formula & symmetry & system & functional & remark & result & experimental value \\
\hline
1T-Se₂Sn & - & - & r²SCAN+D3(BJ) & - & cell parameter a 3.824 Å; length of lattice vector c 6.229 Å; calculated density 5.822 g cm⁻³; average nearest-neighbor distance 2.712 Å; average nearest-neighbor distance around Sn (CN = 6) 2.712 Å & a = 3.83 Å (CdI2-type layered, single crystal, HRTEM), density 6.01 g/cm³ (trigonal) \\
tetragonal Hf₂V & P4/nmm & - & r2SCAN & - & cell parameter a 3.181 Å; length of lattice vector c 11.45 Å; calculated density 11.69 g cm⁻³; average nearest-neighbor distance 2.855 Å; average nearest-neighbor distance around Hf (CN = 14) 3.239 Å & - \\
trigonal BGaP₂ & P3m1 & +2% uniaxial strain parallel to [11̄00] & r2SCAN & - & cell parameter a 3.556 Å; length of lattice vector c 5.909 Å; calculated density 3.701 g cm⁻³; average nearest-neighbor distance 2.084 Å; distance from boron to the closest atom in its first coordination shell 1.981 Å; maximum first-shell B–neighbour separation r_max 2.162 Å & - \\
cubic CuHf₂Ru & Fm3̄m & - & r2SCAN & - & cell parameter a 6.465 Å; calculated density 12.82 g cm⁻³; average nearest-neighbor distance 2.799 Å & - \\
tetragonal MgNiO₂ & I4₁/amd & - & HSE06 & not the ground state & cell parameter a 4.194 Å; length of lattice vector c 8.367 Å; calculated density 5.189 g cm⁻³; average nearest-neighbor distance 2.090 Å; distance from nickel to the closest atom in its first coordination shell 2.096 Å; maximum first-shell Ni–neighbour separation r_max 2.097 Å & - \\
tetragonal CoSi₂WZr & I4̄m2 & +3% (110) biaxial strain & r2SCAN & - & cell parameter a 3.766 Å; length of lattice vector c 11.20 Å; calculated density 8.166 g cm⁻³; average nearest-neighbor distance 2.515 Å; distance from zirconium to the closest atom in its first coordination shell 2.859 Å; maximum first-shell Zr–neighbour separation r_max 2.974 Å & - \\
tetragonal InOScYb₂ & P4/mmm & - & PBEsol & doubtful & cell parameter a 4.683 Å; length of lattice vector c 4.467 Å & - \\
rhombohedral InN₂Sc & R3̄m & at a pressure of 10 GPa & r2SCAN & - & cell parameter a 3.218 Å; length of lattice vector c 15.43 Å; calculated density 6.758 g cm⁻³; average nearest-neighbor distance 2.244 Å; distance from indium to the closest atom in its first coordination shell 2.293 Å; maximum first-shell In–neighbour separation r_max 2.293 Å & - \\
rhombohedral As₂CsCu₃K₂ & R3̄m & at a pressure of 2 GPa & r2SCAN & - & cell parameter a 5.718 Å; length of lattice vector c 20.64 Å; calculated density 4.702 g cm⁻³; average nearest-neighbor distance 2.739 Å; distance from copper to the closest atom in its first coordination shell 2.325 Å; maximum first-shell Cu–neighbour separation r_max 2.325 Å & - \\
Ti2Pt2NiCuAl2 & P-4m2 & - & PBEsol & - & cell parameter a 4.291 Å; length of lattice vector c 6.054 Å; calculated density 9.863 g cm⁻³; average nearest-neighbor distance 2.617 Å; distance from nickel to the closest atom in its first coordination shell 2.608 Å; maximum first-shell Ni–neighbour separation r_max 2.623 Å & - \\
monoclinic As₂Au₂CsK₃ & Pm & - & r2SCAN & - & cell parameter a 6.234 Å; cell length b 6.420 Å; length of lattice vector c 6.630 Å; calculated density 5.202 g cm⁻³; average nearest-neighbor distance 2.983 Å; conventional-cell β 107.2 degrees & - \\
hexagonal N₅Nb₂Ta₂V & P6̄m2 & - & r2SCAN & - & cell parameter a 2.913 Å; length of lattice vector c 14.16 Å; calculated density 10.67 g cm⁻³; average nearest-neighbor distance 2.188 Å & - \\
monoclinic Br₂H₄MgO₂ & C2/m & - & PBEsol & - & cell parameter a 9.305 Å; cell length b 8.504 Å; length of lattice vector c 3.884 Å; calculated density 2.612 g cm⁻³; average nearest-neighbor distance 1.388 Å; conventional-cell β 114.4 degrees & - \\
baddeleyite-type TiO2 & P21/c & - & r2SCAN & - & cell parameter a 4.804 Å; cell length b 4.866 Å; length of lattice vector c 5.041 Å; calculated density 4.570 g cm⁻³; average nearest-neighbor distance 1.906 Å; conventional-cell β 99.87 degrees & density 4.72 g/cm³ (akaogiite) \\
HfMoSi2C4 & P3m1 & +2% biaxial strain in the (0001) plane & r2SCAN & - & cell parameter a 3.288 Å; length of lattice vector c 10.84 Å; calculated density 6.192 g cm⁻³; average nearest-neighbor distance 1.950 Å; distance from silicon to the closest atom in its first coordination shell 1.837 Å; maximum first-shell Si–neighbour separation r_max 1.993 Å & - \\
rhombohedral CGe & R3m & - & r2SCAN & - & cell parameter a 3.225 Å; length of lattice vector c 71.35 Å; calculated density 5.903 g cm⁻³; average nearest-neighbor distance 1.976 Å; min. NN distance for Ge 1.975 Å & - \\
wurtzite GeSi & - & - & HSE06 & - & cell parameter a 3.910 Å; length of lattice vector c 6.454 Å; calculated density 3.914 g cm⁻³; average nearest-neighbor distance 2.399 Å; distance from silicon to the closest atom in its first coordination shell 2.399 Å; maximum first-shell Si–neighbour separation r_max 2.416 Å & - \\
AlBN2 & P-4m2 & +2% biaxial strain in the (001) plane & r2SCAN & - & cell parameter a 2.853 Å; length of lattice vector c 8.095 Å; calculated density 3.316 g cm⁻³; average nearest-neighbor distance 1.730 Å; distance from nitrogen to the closest atom in its first coordination shell 1.662 Å; maximum first-shell N–neighbour separation r_max 1.845 Å & - \\
trigonal Co₂P₂Zr & P3̄m1 & +3% uniaxial strain parallel to [112̄0] & r2SCAN & - & cell parameter a 3.647 Å; length of lattice vector c 5.995 Å; calculated density 6.396 g cm⁻³; average nearest-neighbor distance 2.272 Å; distance from cobalt to the closest atom in its first coordination shell 2.175 Å; maximum first-shell Co–neighbour separation r_max 2.198 Å & - \\
monoclinic SiAs & C2/m & at 1.5 GPa & r²SCAN+D3(BJ) & - & cell parameter a 15.61 Å; cell length b 3.653 Å; length of lattice vector c 9.372 Å; calculated density 3.971 g cm⁻³; average nearest-neighbor distance 2.342 Å; distance from arsenic to the closest atom in its first coordination shell 2.359 Å & SiAs (C2/m): b = 3.668, c = 9.529 Å (X-ray diffraction, on the paper's own axes); SiAs (C2/m) at ambient pressure: density 3.76 g/cm³ \\
trigonal BaCu₂MgP₂ & P3̄m1 & - & r2SCAN & - & cell parameter a 4.065 Å; length of lattice vector c 7.851 Å; calculated density 5.182 g cm⁻³; average nearest-neighbor distance 2.573 Å & - \\
NO2 & P-1 & at 8 GPa & HSE06+D3 & - & cell parameter a 3.660 Å; cell length b 3.615 Å; length of lattice vector c 4.725 Å; calculated density 2.560 g cm⁻³; average nearest-neighbor distance 1.185 Å; distance from oxygen to the closest atom in its first coordination shell 1.184 Å & NO2 (solid, Im-3) at ambient pressure: density 1.979 g/cm³ (78 K) \\
ZnTe & P6422 & - & r2SCAN & - & cell parameter a 4.296 Å; length of lattice vector c 9.716 Å; calculated density 6.190 g cm⁻³; average nearest-neighbor distance 2.690 Å; distance from zinc to the closest atom in its first coordination shell 2.690 Å; maximum first-shell Zn–neighbour separation r_max 2.690 Å & ZnTe (cubic, F-43m): density 5.72 g/cm³ (298 K) \\
orthorhombic As₃Sn & Pmm2 & - & PBEsol & - & cell parameter a 3.920 Å; cell length b 5.531 Å; length of lattice vector c 4.072 Å; calculated density 6.460 g cm⁻³; average nearest-neighbor distance 2.638 Å & - \\
cubic BaMgO₆SrW & F4̄3m & at a pressure of 7.5 GPa & r2SCAN & - & cell parameter a 7.897 Å; calculated density 7.137 g cm⁻³; average nearest-neighbor distance 2.103 Å; distance from magnesium to the closest atom in its first coordination shell 2.032 Å; maximum first-shell Mg–neighbour separation r_max 2.032 Å; relative change in volume ΔV/V_0 -4.624 % & - \\
tetragonal Cd₃Se₄Sn & I4̄2m & - & r2SCAN & - & cell parameter a 6.299 Å; length of lattice vector c 12.51 Å; calculated density 5.163 g cm⁻³; average nearest-neighbor distance 2.693 Å & - \\
Sr2Ni2Ru2Si3Ge & C2 & +0.75% biaxial strain in the (001) plane & r2SCAN & - & cell parameter a 5.750 Å; cell length b 10.97 Å; length of lattice vector c 5.690 Å; calculated density 6.031 g cm⁻³; average nearest-neighbor distance 2.514 Å; distance from ruthenium to the closest atom in its first coordination shell 2.328 Å & - \\
monoclinic La₂LiO₆Ru & C2/m & - & HSE06 & not the ground state & cell parameter a 9.630 Å; cell length b 5.483 Å; length of lattice vector c 5.593 Å; calculated density 6.635 g cm⁻³; average nearest-neighbor distance 2.031 Å; conventional-cell β 125.2 degrees & - \\
tetragonal As₂Cd & I4₁22 & - & HSE06 & - & cell parameter a 8.063 Å; length of lattice vector c 4.706 Å; calculated density 5.694 g cm⁻³; average nearest-neighbor distance 2.532 Å; distance from arsenic to the closest atom in its first coordination shell 2.434 Å; maximum first-shell As–neighbour separation r_max 2.727 Å & a = 7.954, c = 4.678 Å (tetragonal, 300 K), density 5.88 g/cm³ (tetragonal) \\
orthorhombic As₂CaSrZn & Cmc2₁ & -0.8% (100) biaxial strain & HSE06 & - & cell parameter a 4.303 Å; cell length b 16.53 Å; length of lattice vector c 7.031 Å; calculated density 4.553 g cm⁻³; average nearest-neighbor distance 2.748 Å; distance from arsenic to the closest atom in its first coordination shell 2.545 Å & - \\
monoclinic BiIn₂S₂Sb & Cm & - & r²SCAN+D3(BJ) & - & cell parameter a 12.29 Å; cell length b 4.037 Å; length of lattice vector c 7.877 Å; calculated density 5.793 g cm⁻³; average nearest-neighbor distance 2.644 Å; conventional-cell β 113.6 degrees & - \\
InPO4 & Cmmm & - & r2SCAN & - & cell parameter a 6.249 Å; cell length b 6.658 Å; length of lattice vector c 2.871 Å; calculated density 5.832 g cm⁻³; average nearest-neighbor distance 1.768 Å; average nearest-neighbor distance around P (CN = 6) 1.761 Å & InPO4 (orthorhombic, Cmcm): density 4.9 g/cm³ (298 K) \\